| Formula | Symmetry | Method | Remark | Result | observed |
|---|---|---|---|---|---|
| Ga<sub>3</sub>Co<sub>8</sub>Fe<sub>4</sub>Si | No. 166 | r2SCAN | - | largest local moment 2.97 μB; magnetic polarization J 1.37 T; magnitude of the spin polarization at the Fermi level 51 %; energy of the lowest non-ferromagnetic order relative to the ferromagnetic state 94 meV per magnetic atom | - |
| hcp Sc | P63/mmc | r2SCAN | - | largest local moment 0.45 μB; magnetic polarization J 0.32 T; magnitude of the spin polarization at the Fermi level 16 %; energy of the lowest non-ferromagnetic order relative to the ferromagnetic state 14 meV per magnetic atom | - |
| Ag<sub>4</sub>CrIr<sub>3</sub>S<sub>8</sub>O<sub>32</sub> | No. 2 | r2SCANh | the magnetic order is undecided | largest local moment 2.44 μB; magnetic polarization J 0.06 T | - |
| NbRuO<sub>4</sub> | No. 109 | r2SCAN+rVV10 | - | largest local moment 0.59 μB; magnetic polarization J 0.18 T; magnitude of the spin polarization at the Fermi level 99 %; energy of the lowest non-ferromagnetic order relative to the ferromagnetic state 4 meV per magnetic atom | - |
| spinel Cu<sub>2</sub>GeO<sub>4</sub> | No. 141 | r2SCAN+U | - | largest local moment 0.71 μB; magnetic polarization J 0.00 T; energy of the lowest non-ferromagnetic order relative to the ferromagnetic state -13 meV per magnetic atom | ordered moment = 0.89 μB (for Cu, 2 K, neutron powder diffraction) |
| Ir<sub>2</sub>Co<sub>5</sub> | No. 12 | r2SCAN | - | largest local moment 2.09 μB; magnetic polarization J 1.59 T; magnitude of the spin polarization at the Fermi level 65 %; energy of the lowest non-ferromagnetic order relative to the ferromagnetic state 102 meV per magnetic atom | - |
| InCrO3 | Pnma | r2SCAN | - | largest local moment 2.38 μB; magnetic polarization J 0.00 T; energy of the lowest non-ferromagnetic order relative to the ferromagnetic state -23 meV per magnetic atom | ordered moment = 2.5 μB (for Cr, 1.5 K, neutron powder diffraction) |
| TiSr<sub>11</sub>Ba<sub>24</sub>O<sub>36</sub> | No. 1 | r2SCAN | the magnetic order is undecided | largest local moment 0.49 μB; magnetic polarization J 0.01 T; magnitude of the spin polarization at the Fermi level 9 %; energy of the lowest non-ferromagnetic order relative to the ferromagnetic state 3 meV per magnetic atom | - |
| WCs<sub>2</sub>F<sub>7</sub> | No. 15 | r2SCAN+U | the magnetic order is undecided | largest local moment 0.47 μB; magnetic polarization J 0.06 T; energy of the lowest non-ferromagnetic order relative to the ferromagnetic state 0.0 meV per magnetic atom | - |
| Gd3Te4 | C2/m | r2SCAN | - | largest local moment 7.10 μB; magnetic polarization J 0.00 T; magnitude of the spin polarization at the Fermi level 0.00 %; energy of the lowest non-ferromagnetic order relative to the ferromagnetic state -12 meV per magnetic atom | - |
| Fe<sub>4</sub>ScP<sub>2</sub> | No. 136 | r2SCAN | - | largest local moment 2.61 μB; magnetic polarization J 1.27 T; magnitude of the spin polarization at the Fermi level 44 %; energy of the lowest non-ferromagnetic order relative to the ferromagnetic state 37 meV per magnetic atom | - |
| Nb2Mn3Al | P63/mmc | r2SCAN | - | largest local moment 2.85 μB; magnetic polarization J 0.00 T; magnitude of the spin polarization at the Fermi level 0.00 %; energy of the lowest non-ferromagnetic order relative to the ferromagnetic state -185 meV per magnetic atom | - |
| Sn<sub>2</sub>GaLa<sub>5</sub> | No. 140 | r2SCAN | - | largest local moment 0.35 μB; magnetic polarization J 0.12 T; magnitude of the spin polarization at the Fermi level 44 %; energy of the lowest non-ferromagnetic order relative to the ferromagnetic state 7 meV per magnetic atom | - |
| CuCrP<sub>2</sub>S<sub>6</sub> (CCPS) | No. 5 | r2SCAN+rVV10 | the magnetic order is undecided | largest local moment 2.80 μB; magnetic polarization J 0.00 T; energy of the lowest non-ferromagnetic order relative to the ferromagnetic state -1 meV per magnetic atom | - |
| MnLa<sub>2</sub>N<sub>3</sub> | No. 1 | r2SCAN | - | largest local moment 3.07 μB; magnetic polarization J 0.19 T; magnitude of the spin polarization at the Fermi level 100 %; energy of the lowest non-ferromagnetic order relative to the ferromagnetic state -72 meV per magnetic atom | - |
| FeZr23N12 | Pmm2 | PBEsol | - | largest local moment 2.11 μB; magnetic polarization J 0.00 T; magnitude of the spin polarization at the Fermi level 0.00 %; energy of the lowest non-ferromagnetic order relative to the ferromagnetic state -30 meV per magnetic atom | - |
| MnCeSi<sub>2</sub> | No. 63 | r2SCAN | - | largest local moment 3.41 μB; magnetic polarization J 0.00 T; magnitude of the spin polarization at the Fermi level 0.00 %; energy of the lowest non-ferromagnetic order relative to the ferromagnetic state -71 meV per magnetic atom | ordered moment = 2.24 μB (TbFeSi2 type, for Mn, neutron diffraction), saturation moment per atom = 0.5 μB (powder, 4.2 K, magnetisation extrapolated to infinite field) |
| GdLaO<sub>2</sub> | No. 141 | r2SCAN | - | largest local moment 6.94 μB; magnetic polarization J 0.00 T; magnitude of the spin polarization at the Fermi level 0.00 %; energy of the lowest non-ferromagnetic order relative to the ferromagnetic state -29.9 meV per magnetic atom | - |
| WSn<sub>7</sub>Zn<sub>8</sub>Cu<sub>16</sub>S<sub>32</sub> | No. 82 | r2SCAN | the magnetic order is undecided | largest local moment 0.95 μB; magnetic polarization J 0.02 T; energy of the lowest non-ferromagnetic order relative to the ferromagnetic state 0.0 meV per magnetic atom | - |
| Ga<sub>4</sub>Co<sub>8</sub>Fe<sub>3</sub>Hf | No. 166 | r2SCAN | - | largest local moment 2.98 μB; magnetic polarization J 1.01 T; magnitude of the spin polarization at the Fermi level 28 %; energy of the lowest non-ferromagnetic order relative to the ferromagnetic state 12 meV per magnetic atom | - |
| Ga<sub>2</sub>CuSc<sub>3</sub> | No. 63 | r2SCAN | the magnetic order is undecided | largest local moment 0.21 μB; magnetic polarization J 0.00 T; magnitude of the spin polarization at the Fermi level 0.00 %; energy of the lowest non-ferromagnetic order relative to the ferromagnetic state -2 meV per magnetic atom | - |
| ZnNi<sub>3</sub> | No. 221 | r2SCAN | - | largest local moment 0.55 μB; magnetic polarization J 0.39 T; magnitude of the spin polarization at the Fermi level 57 %; energy of the lowest non-ferromagnetic order relative to the ferromagnetic state 50 meV per magnetic atom | - |
| CaCuAs2O7 | P21/c | r2SCAN | - | largest local moment 0.70 μB; magnetic polarization J 0.00 T; energy of the lowest non-ferromagnetic order relative to the ferromagnetic state -13 meV per magnetic atom | - |
| CdY<sub>2</sub>Te | No. 63 | r2SCAN | the magnetic order is undecided | largest local moment 0.06 μB; magnetic polarization J 0.02 T; magnitude of the spin polarization at the Fermi level 5 % | - |
| InZr<sub>2</sub>Sc | No. 123 | r2SCAN | - | largest local moment 0.40 μB; magnetic polarization J 0.00 T; magnitude of the spin polarization at the Fermi level 0.00 %; energy of the lowest non-ferromagnetic order relative to the ferromagnetic state -10 meV per magnetic atom | - |
| NbLi<sub>8</sub>O<sub>6</sub> | No. 2 | r2SCAN | - | largest local moment 0.45 μB; magnetic polarization J 0.00 T; energy of the lowest non-ferromagnetic order relative to the ferromagnetic state -4 meV per magnetic atom | - |
| Sn<sub>4</sub>TiCa<sub>7</sub>Se<sub>16</sub> | No. 12 | HSEsol | the magnetic order is undecided | largest local moment 0.79 μB; magnetic polarization J 0.00 T | - |
| CaCrTi(PO4)3 | R3c | r2SCAN+U | - | largest local moment 2.39 μB; magnetic polarization J 0.00 T; energy of the lowest non-ferromagnetic order relative to the ferromagnetic state -2 meV per magnetic atom | - |
| VS<sub>3</sub> | No. 11 | r2SCAN+D4 | - | largest local moment 1.07 μB; magnetic polarization J 0.00 T; energy of the lowest non-ferromagnetic order relative to the ferromagnetic state -35 meV per magnetic atom | - |
| Ru<sub>12</sub>U<sub>2</sub>Si<sub>7</sub> | No. 174 | r2SCAN | - | largest local moment 1.73 μB; magnetic polarization J 0.00 T; magnitude of the spin polarization at the Fermi level 0.00 %; energy of the lowest non-ferromagnetic order relative to the ferromagnetic state -12 meV per magnetic atom | - |
| TiTaSi | I4/mmm | r2SCAN | - | largest local moment 0.33 μB; magnetic polarization J 0.00 T; magnitude of the spin polarization at the Fermi level 0.00 %; energy of the lowest non-ferromagnetic order relative to the ferromagnetic state -8 meV per magnetic atom | - |
| Gd7TmV8F48 | Fm-3m | r2SCAN+U | 4f moments left out; the magnetic order is undecided | largest local moment 6.85 μB; magnetic polarization J 0.34 T; energy of the lowest non-ferromagnetic order relative to the ferromagnetic state -2 meV per magnetic atom | - |